First-principles data

crystal, space group, system, functional, remark, result, experiment
K2NiF4-type strontium orthostannate, I4/mmm, -, GGA-PBEsol, -, mean atomic volume 14.8 Å³ per atom, -
orthorhombic molybdenum digermanide, -, -, GGA-PBE, -, mean density of states in a window of roughly ±0.4 eV centred on EF 0.142 states/eV per atom, -
Ge2NiPt3Si2, Pm, +1.5% shear strain between [010] and [100], r²SCAN, -, mean density of states in a window of roughly ±0.2 eV centred on EF 0.264 states/eV per atom, -
Co4Ni3, I4/mmm, -, MACE-MPA-0 (machine-learned potential), -, Voigt–Reuss–Hill shear modulus 108.2 GPa; isotropic Young's modulus in the Voigt–Reuss–Hill (VRH) scheme 277.9 GPa; elastic stiffness coefficient c11 380.6 GPa; elastic stiffness coefficient c12 91.72 GPa; elastic stiffness coefficient c13 165.2 GPa; elastic stiffness coefficient c33 328.8 GPa, -
C4HfNb2Ti, C2/m, -, GGA-PBEsol, -, distance from hafnium to the closest atom in its first coordination shell 2.255 Å; distance from hafnium to the furthest atom in its first coordination sphere 2.255 Å, -
Pb4S2SeTe, R3m, -3% biaxial strain in the (0001) plane, MACE-MPA-0 (machine-learned potential), -, strain energy per atom 10.20 meV atom⁻¹; mean in-plane stress σ∥ (positive = tensile) -1.821 GPa, -
Bi2GeTe4, -, "nanosheet, +1% biaxial strain in its plane", GGA-PBE, -, ionisation energy 5.20 eV, -
GaAl3O6, R32, R32 order with 38% unlike pairs, MACE-MPA-0+D3(BJ) (machine-learned potential), -, formation energy from the elements -2.96 eV atom⁻¹, -
B2 MgAg, Pm-3m, -1.5% biaxial strain in the (111) plane, SevenNet-0 (machine-learned potential), -, lowest ω_opt(Γ) (< 0 if imaginary) 165.1 cm^-1, -
Sn2GeSi, R3m, "-3% uniaxial strain along [0001], other dimensions held", GGA-PBEsol, -, mean density of states in a window of roughly ±0.2 eV centred on EF 0.188 states/eV per atom; strain energy per atom 8.286 meV atom⁻¹; uniaxial tensile stress (negative in compression) -3.100 GPa, -
MoN2W, P-3m1, at 4 GPa, r²SCAN, -, mean atomic volume 10.0 Å³ per atom, -
AlAsNi2, Pmc21, -2% biaxial strain in the (010) plane, PET-OMat-S (machine-learned potential), -, strain energy per atom 6.186 meV atom⁻¹; mean in-plane stress σ∥ (positive = tensile) -3.744 GPa, -
nitratine (sodium nitrate), -, -2.4% biaxial strain in the (0001) plane, GGA-PBEsol, -, lattice parameter a 4.990 Å; lattice parameter c 16.95 Å; calculated density 2.317 g cm⁻³; avg. NN distance rNN 1.481 Å; distance from oxygen to the closest atom in its first coordination shell 1.260 Å; distance from oxygen to the furthest atom in its first coordination sphere 1.260 Å, "unstrained NaNO3 (R-3c): density 2.257 g/cm³ (given as specific gravity); unstrained NaNO3 (nitratine, calcite type, R-3c): a = 5.06, c = 16.81 Å"
C4MoTa2V, C2/m, -1% biaxial strain in the (001) plane, MACE-MPA-0 (machine-learned potential), -, strain energy per atom 4.526 meV atom⁻¹; mean in-plane stress σ∥ (positive = tensile) -7.010 GPa, -
Hf2O8TiV, Cm, -, GGA-PBEsol, -, mean atomic volume 13.1 Å³ per atom, -
NbO5Ta, Pm, "+3% uniaxial strain along [001], other dimensions held", MACE-MPA-0 (machine-learned potential), doubtful, strain energy per atom 11.54 meV atom⁻¹; uniaxial tensile stress (negative in compression) 8.148 GPa, -
BeO2Zn, P3m1, +0.75% biaxial strain in the (0001) plane, GGA-PBE, -, strain energy per atom 0.735 meV atom⁻¹; mean in-plane stress σ∥ (positive = tensile) 1.881 GPa, -
wurtzite ZnTe, P63mc, -, GGA-PBEsol, -, lowest ω_opt(Γ) (< 0 if imaginary) 39.10 cm^-1, -
CdO6Sn2Zn, Cm, -, PBE0@PBE, -, calculated Eg 3.26 eV, -
C2SiTa, R3m, -2.4% uniaxial strain along [1-100], LDA, -, mean density of states in a window of roughly ±0.2 eV centred on EF 0.402 states/eV per atom; average vF 3.623 10⁵ m/s, -
Al2GaN3, P3m1, "+3% biaxial strain in the (0001) plane, other dimensions held", PBE0@PBE, -, calculated smallest valence-to-conduction band gap at the same k-point 4.362 eV, "Al2GaN3 (alloy, P63mc): band gap 4.87 eV (film, optical transmittance and reflectance)"
Br2CuFTa, P2/m, on the lattice of VCuBr2F, AM05+U, "doubtful: a missing or small moment may come from starting with too little spin, or none", mean density of states in a window of roughly ±0.2 eV centred on EF 0.940 states/eV per atom, -
Hg4S3Se, P3m1, -, PET-MAD-S 1.6 (machine-learned potential), without LO-TO splitting, highest Γ-point phonon frequency 270 cm^-1, -
RuNbO4, Cmmm, -1.2% biaxial strain in the (001) plane, MACE-MPA-0 (machine-learned potential), -, strain energy per atom 2.535 meV atom⁻¹; mean in-plane stress σ∥ (positive = tensile) -2.944 GPa, -
rock-salt TiN, Fm-3m, -0.75% uniaxial strain along [110], GGA-PBEsol, without LO-TO splitting, highest Γ-point phonon frequency 543 cm^-1, -
C3N4Ti7, I4mm, -, WC, -, mean density of states in a window of roughly ±0.4 eV centred on EF 0.313 states/eV per atom, -
B1 lead selenide, -, -, GGA-PBEsol, -, Voigt–Reuss–Hill shear modulus 30.31 GPa; isotropic Young's modulus in the Voigt–Reuss–Hill (VRH) scheme 76.56 GPa; elastic stiffness coefficient c11 138.5 GPa; elastic stiffness coefficient c12 11.55 GPa; elastic stiffness coefficient c44 17.55 GPa, "shear modulus 25.4 GPa, Young's modulus 64.8 GPa, C11 123.7 GPa (rock salt, 298 K), C12 19.8 GPa (rock salt, 195.8 K), C44 15.9 GPa (300 K)"
Ba2CoWO6, Fm-3m, -, MACE-MPA-0 (machine-learned potential), -, mean atomic volume 14.1 Å³ per atom, volume 13.33 Å³/atom (diffraction)
Zn3P2, Pn-3m, -, GGA-PBE, -, lattice parameter a 5.705 Å; calculated density 4.616 g cm⁻³; avg. NN distance rNN 2.470 Å; distance from phosphorus to the closest atom in its first coordination shell 2.470 Å; distance from phosphorus to the furthest atom in its first coordination sphere 2.470 Å, "Zn3P2 (tetragonal, P42/nmc): density 4.55 g/cm³ (286 K)"
La5Sn3, P63/mcm, -, GGA-PBE, -, formation energy from the elements -0.70 eV atom⁻¹, -
NiMn, Amm2, at 15 GPa, rev-vdW-DF2, -, mean atomic volume 10.1 Å³ per atom, NiMn (P4/mmm) at ambient pressure: volume 11.89 Å³/atom (diffraction)
bcc ruthenium, -, -, LDA, -, mean density of states in a window of roughly ±0.2 eV centred on EF 1.815 states/eV per atom; average vF 3.923 10⁵ m/s, -